DFT results

GeSi$_3$O$_8$ [C2/m], (001) in-plane biaxial strain of +0.8% | DFT-PBEsol | average volume per atom: 8.4 Å3/atom
Ga$_2$SeS [P$\bar{3}$m1] | PBE+D3(BJ) (remark: without LO-TO splitting) | highest optical phonon frequency at Γ: 335 1/cm [measured: GaSe0.5S0.5 (alloy, layered hexagonal, P63/mmc): highest zone-centre phonon 340 cm⁻¹ (Raman spectroscopy)]
purple plague (AuAl$_2$), under uniaxial strain of -1% in the [111] direction | EAM (force field) | lowest optical-branch frequency at the BZ center (negative for an imaginary mode): 159.7 1/cm
BaSrHf2O6 [Cmmm] | DFT-PBE (remark: doubtful) | hole eff. mass (directional harmonic avg.): 1.262 m₀
β-Sb2Te3 [C2/m] | DFT (LDA) | average volume per atom: 31.1 Å3/atom [measured: Sb2Te3 (R-3m): volume 31.24 Å³/atom (diffraction)]
GeNiSi [F-43m] | PET-OMat-S (machine-learned potential) | E$_f$: -0.23 eV/atom
GaAl2PAs2 [I-4m2] | DFT-PBE | E$_f$: -0.48 eV/atom
AlSb [F$\bar{4}$3m], cell parameters taken from GaSb | DFT-PBEsol | bulk modulus: 59 GPa [measured: unstrained AlSb (sphalerite, F-43m): bulk modulus 59.3 GPa (300 K, from elastic constants, ultrasonic wave propagation)]
La2ScLuO6 [P3m1] | DFT-PBE | lattice parameter a: 3.752 Å | lattice parameter c: 11.92 Å | density: 6.785 g/cm3 | nearest-neighbor distance averaged over all atoms: 2.247 Å
MoCo [R-3m] | DFT-PBE | density of states within about 0.4 eV of the Fermi energy: 1.127 states/eV per atom | largest on-site spin moment: 0.985 μB
Mg$_2$Cd$_3$HgTe$_6$ [Cm], (100) in-plane biaxial strain of +2% | DFT-PBE | d$_{max}$ from Te to its first coordination shell: 2.900 Å | ε$_⊥$ (normal to the (100) plane): -2.671 %
B₄Fe₂MnNi [Pm] | DFT-PBEsol | E$_f$: -0.45 eV/atom
TiO2(B) [C2/m], -3% uniaxial strain along [010], other dimensions held | GFN1-xTB (tight binding) (remark: doubtful) | CBM effective mass: 2.26 m₀ [measured: unstrained TiO2 (anatase, I41/amd): electron mass 1 m_e (single crystal)]
rock-salt SnSb [Fm$\bar{3}$m], under uniaxial strain of +1% in the [111] direction | DFT-PBE | average volume per atom: 29.6 Å3/atom [measured: unstrained SnSb (Fm-3m): volume 28.79 Å³/atom (diffraction)]
Ba2CaSn3O9 [Cmmm] | DFT-PBEsol | CBM effective mass: 0.18 m₀
Ba$_2$SbNbO$_6$ [Amm2] | DFT-r2SCAN | average volume per atom: 15.1 Å3/atom